Computed values

At the RPBE level, magnetoplumbite-type barium hexaferrite shows a formation enthalpy of -1.27 eV/atom. As measured, TlBiS2 (R-3m) has a band gap of 0.4 eV. According to revTPSS, TlBiS2 [R-3m] has a calculated electronic band gap of 0.47 eV. Experimentally, NdFeO3 (Pnma) has an ordered moment of 4.57 μB (orthorhombic perovskite, powder, for Fe, neutron diffraction). At the r2SCAN+D3 level, orthorhombic neodymium orthoferrite (remark: 4f moments left out) shows a site-resolved spin magnetic moment of Fe of 3.79 Bohr magnetons. At the r2SCAN-L level, Tl4Nb2S11 [P-1] shows a length of lattice vector a of 8.020 Å, a b lattice parameter of 9.012 Å, a cell length c of 13.346 Å, an angle between the b and c axes of 72.12 degrees, a β angle of 88.85 degrees and an interaxial angle gamma of 85.29 degrees. Experiment gives Ca2AlNbO6 (P21/c) a = 5.378, b = 5.416 Å (diffraction, on the paper's own axes). At the PBE0 level, double perovskite Ca$_2$AlNbO$_6$ shows a length of lattice vector a of 5.353 Å, a b lattice parameter of 5.417 Å, a cell length c of 9.286 Å and a β angle of 125.09 degrees. In the lab, GaSn0.5Ge0.5S3 (Fdd2) shows a = 7.229, b = 45.366, c = 11.607 Å (298 K, diffraction, on the paper's own axes). According to PBEsol, ordered GaSn$_{0.5}$Ge$_{0.5}$S$_3$ [Fdd2] has a length of lattice vector a of 7.176 Å, a b lattice parameter of 44.608 Å and a cell length c of 11.717 Å. Experimentally, YbTe (Fm-3m) has a volume of 32.31 Å³/atom (diffraction). According to PBE, ytterbium telluride [Fm$\bar{3}$m] has a cell volume per atom of 31.1 Å³ per atom. Experiment gives TiS3 (P21/m) a volume of 18.12 Å³/atom (293 K, diffraction). At the PBE level, titanium trisulfide [P2$_1$/m] shows a cell volume per atom of 20.8 Å³ per atom. As measured, CdSnP2 (I-42d) has a static permittivity of 11.8 (chalcopyrite). At the revPBE+D3 level, chalcopyrite CdSnP2 [I-42d] shows a low-frequency dielectric constant of 14.4. According to r2SCAN-L, cesium antimony iodide [P$\bar{3}$m1] has a formation enthalpy of -0.99 eV/atom. Measurements on LiF (Fm-3m) find a shear modulus of 45 GPa, a Young's modulus of 91 GPa, a Poisson's ratio of 0.225, a C11 of 112 GPa (293 K) and a C12 of 42 GPa (cubic, single crystal, 298 K). At the r2SCAN+rVV10 level, rock-salt lithium fluoride shows an orientation-averaged shear modulus G of 60.2 GPa, an aggregate Young's modulus of 145 GPa, a Poisson coefficient ν in the isotropic approximation of 0.200, an elastic stiffness coefficient c$_{11}$ of 147 GPa, an elastic stiffness coefficient c$_{12}$ of 46.9 GPa and an elastic stiffness coefficient c$_{13}$ of 46.9 GPa. Experiment gives SrClF (P4/nmm) a volume of 19.74 Å³/atom (diffraction). At the PBE level, matlockite-type strontium chlorofluoride shows a cell volume per atom of 20.4 Å³ per atom. As measured, V2C (phase not stated) has a Debye temperature of 490 K (calorimetric, low-temperature specific heat). According to PBE+D3, alpha-divanadium carbide has a v$_L$ of 8.55 km/s, a v$_T$ of 4.67 km/s and a Θ$_D$ of 706 K. In experiments on ThS2 (Pnma), the formation enthalpy is -2.163 eV/atom (298.15 K). According to r2SCANh, PbCl2-type ThS2 [Pnma] has a formation enthalpy of -2.36 eV/atom. According to rVV10, ScSI [Pmmn] (remark: it relaxed far from the starting structure) has a calculated electronic band gap of 1.59 eV. According to revPBE+D3, orthorhombic beryllium silicon nitride [Pna2$_1$] has an elastic stiffness coefficient c$_{33}$ of 534 GPa, an elastic stiffness coefficient c$_{44}$ of 159 GPa and an elastic stiffness coefficient c$_{66}$ of 186 GPa.